Computed values

CsYCd$_2$Te$_4$ (C2/m, #12) / r²SCAN+rVV10 / bulk modulus B: 18 GPa
LiGeS (P-3m1) / r2SCAN meta-GGA / bulk modulus B: 43 GPa
K$_4$Zn$_2$Sn$_{12}$Ge$_9$ (P4$_2$/mmc, #131) / r2SCAN meta-GGA / bulk modulus B: 44 GPa
CdBi$_6$ (R$\bar{3}$, #148) / r²SCAN+rVV10 / bulk modulus B: 44 GPa
Rb6BaPb8O12 (R3) / r2SCAN meta-GGA / bulk modulus B: 20 GPa
K$_2$AgAlSb$_2$ (Ibam, #72) / r2SCAN meta-GGA / bulk modulus B: 26 GPa
GaSbO$_4$ (P$\bar{4}$2$_1$m, #113) / r2SCAN meta-GGA / bulk modulus B: 214 GPa
CaTaN$_2$ (R$\bar{3}$m, #166) / r2SCAN meta-GGA / bulk modulus B: 215 GPa
SrZrTe3 (Pnma) / r²SCAN+rVV10 / bulk modulus B: 39 GPa
MgS$_2$ (Pnnm, #58) / r2SCAN meta-GGA / bulk modulus B: 65 GPa
Zn$_5$SeS$_4$ (I$\bar{4}$, #82) / r2SCAN meta-GGA / bulk modulus B: 76 GPa
MgCoAlO$_4$ (P4$_1$22, #91) / r²SCAN+U / bulk modulus B: 207 GPa
Bi$_4$Se$_5$S (P2$_1$/m, #11) / r²SCAN+rVV10 / bulk modulus B: 30 GPa
Sc$_3$GaN (Pm$\bar{3}$m, #221) / r2SCAN meta-GGA / bulk modulus B: 119 GPa
ThMo$_2$O$_6$ (Pnma, #62) / r²SCAN+U / bulk modulus B: 193 GPa
rhombohedral As$_2$Te$_3$ / r²SCAN+rVV10 / bulk modulus B: 34 GPa [measured: bulk modulus = 37 GPa (295 K, synchrotron powder XRD in a diamond anvil cell)]